{"compound": "SbTe4", "space_group": "P4/mcc", "method": "PBE", "cell volume per atom [Å3/atom]": 33.7}
{"compound": "monoclinic In3P2As", "space_group": "Cc, monoclinic", "system": "-0.5% uniaxial deformation along [001]", "method": "PET-OMat-S+D3(BJ) (machine-learned potential)", "cell volume per atom [Å3/atom]": 26.5}
{"compound": "orthorhombic ordered Zr0.5Ti0.5C", "space_group": "Pmmn, orthorhombic", "method": "PBEsol", "cell volume per atom [Å3/atom]": 11.3}
{"compound": "rutile titanium dioxide", "system": "-0.75% biaxial strain parallel to (001)", "method": "PBEsol", "cell volume per atom [Å3/atom]": 10.3, "experimental value": "unstrained TiO2 (P42/mnm): volume 10.41 Å³/atom (diffraction)"}
{"compound": "orthorhombic Hf2ZrVO8", "space_group": "Cmmm, orthorhombic", "system": "-1.2% biaxial strain parallel to (001)", "method": "MACE-MPA-0 (machine-learned potential)", "cell volume per atom [Å3/atom]": 12.2}
{"compound": "tetragonal ordered Ga0.75Al0.25P", "space_group": "P-4m2, tetragonal", "method": "LDA", "cell volume per atom [Å3/atom]": 19.8}
{"compound": "monoclinic ordered TaAs1.5P0.5", "space_group": "Cm, monoclinic", "system": "+2% uniaxial deformation along [001]", "method": "PBEsol", "cell volume per atom [Å3/atom]": 17.4}
{"compound": "cubic germanium", "space_group": "Ia-3, cubic", "method": "PBEsol", "cell volume per atom [Å3/atom]": 21.0, "experimental value": "Ge (Fd-3m): volume 22.64 Å³/atom (298 K, diffraction)"}
{"compound": "MgCd4S3Se2", "space_group": "Cm", "method": "PBE", "cell volume per atom [Å3/atom]": 21.4}
{"compound": "TiWO4", "space_group": "I-4m2", "system": "-1.5% biaxial strain in the (001) plane", "method": "r2SCAN", "cell volume per atom [Å3/atom]": 10.7}
{"compound": "AlCu", "space_group": "P-6m2", "system": "+2% uniaxial strain along [1-100]", "method": "EAM (force field)", "cell volume per atom [Å3/atom]": 12.9, "experimental value": "unstrained AlCu (C2/m): volume 14.03 Å³/atom (diffraction)"}
{"compound": "orthorhombic ordered In0.5Ga0.5P", "space_group": "Fdd2, orthorhombic", "method": "PBEsol", "cell volume per atom [Å3/atom]": 22.6}
{"compound": "orthorhombic Fe5Co3", "space_group": "Cmmm, orthorhombic", "method": "PBE", "cell volume per atom [Å3/atom]": 11.5}
{"compound": "rhombohedral cadmium titanate", "space_group": "R32, rhombohedral", "method": "SevenNet-l3i5 (machine-learned potential)", "cell volume per atom [Å3/atom]": 12.3, "experimental value": "CdTiO3 (Pna21): volume 11.03 Å³/atom (diffraction)"}
{"compound": "tetragonal ordered InP0.5As0.25Sb0.25", "space_group": "P-4m2, tetragonal", "system": "at a pressure of 6 GPa", "method": "MACE-MPA-0 (machine-learned potential)", "cell volume per atom [Å3/atom]": 27.0}
{"compound": "Ni4B3", "space_group": "C2/c", "system": "+1.5% biaxial strain in the (100) plane", "method": "PBE", "cell volume per atom [Å3/atom]": 8.7, "experimental value": "unstrained Ni4B3 (C2/c): volume 8.52 Å³/atom (diffraction)"}
{"compound": "trigonal InAl2BP4", "space_group": "P3m1, trigonal", "method": "PET-MAD-S 1.6 (machine-learned potential)", "cell volume per atom [Å3/atom]": 19.6}
{"compound": "monoclinic Na2Ni3P2Cl2", "space_group": "C2/c, monoclinic", "method": "PET-OMat-S (machine-learned potential)", "cell volume per atom [Å3/atom]": 18.4}
{"compound": "YScAlN3", "space_group": "Cm", "method": "r2SCAN", "cell volume per atom [Å3/atom]": 11.5}
{"compound": "tetragonal palladium sulfide", "space_group": "P4_2/mmc, tetragonal", "method": "PET-OMat-S (machine-learned potential)", "cell volume per atom [Å3/atom]": 19.3, "experimental value": "PdS (P42/m): volume 17.08 Å³/atom (diffraction)"}
{"compound": "trigonal ordered CdSe0.5Te0.5", "space_group": "P3m1, trigonal", "method": "LDA", "cell volume per atom [Å3/atom]": 30.2}
{"compound": "monoclinic In2B2N3As", "space_group": "Cm, monoclinic", "system": "at a pressure of 10 GPa", "method": "PET-MAD-S 1.6 (machine-learned potential)", "cell volume per atom [Å3/atom]": 11.9}
{"compound": "AlB2-type scandium diboride", "system": "-1% uniaxial deformation along [11-20]", "method": "SevenNet-l3i5 (machine-learned potential)", "cell volume per atom [Å3/atom]": 10.0, "experimental value": "unstrained ScB2 (P6/mmm): volume 10.08 Å³/atom (diffraction)"}
{"compound": "PdAu", "space_group": "R-3m", "system": "-1% biaxial strain in the (0001) plane", "method": "PET-MAD-S 1.6 (machine-learned potential)", "cell volume per atom [Å3/atom]": 16.2}
{"compound": "hexagonal TaCr5N6", "space_group": "P-6m2, hexagonal", "method": "PET-OMAD-S (machine-learned potential)", "cell volume per atom [Å3/atom]": 8.4}
{"compound": "B2 AlRu", "space_group": "Pm-3m", "method": "r2SCAN", "cell volume per atom [Å3/atom]": 13.3, "experimental value": "volume 13.39 Å³/atom (diffraction)"}
{"compound": "tetragonal RuNiAl3", "space_group": "I4mm, tetragonal", "system": "+2% biaxial strain parallel to (110)", "method": "SevenNet-l3i5 (machine-learned potential)", "cell volume per atom [Å3/atom]": 13.7}
{"compound": "orthorhombic B4P2AsSb", "space_group": "Pmm2, orthorhombic", "method": "r2SCAN", "cell volume per atom [Å3/atom]": 13.6}
{"compound": "Mo7Ag", "space_group": "C2/m", "method": "PET-OMat-S (machine-learned potential)", "cell volume per atom [Å3/atom]": 16.0}
{"compound": "cubic cadmium sulfide", "space_group": "F-43m, cubic", "method": "PET-OMat-S+D3(BJ) (machine-learned potential)", "cell volume per atom [Å3/atom]": 25.2, "experimental value": "volume 24.81 Å³/atom (diffraction)"}
{"compound": "tetragonal Ga4NP2Sb", "space_group": "P-4m2, tetragonal", "method": "PBE", "cell volume per atom [Å3/atom]": 20.2}
{"compound": "famatinite-type Cu3AsSe4", "system": "-0.75% biaxial strain parallel to (100)", "method": "PBE", "cell volume per atom [Å3/atom]": 22.1}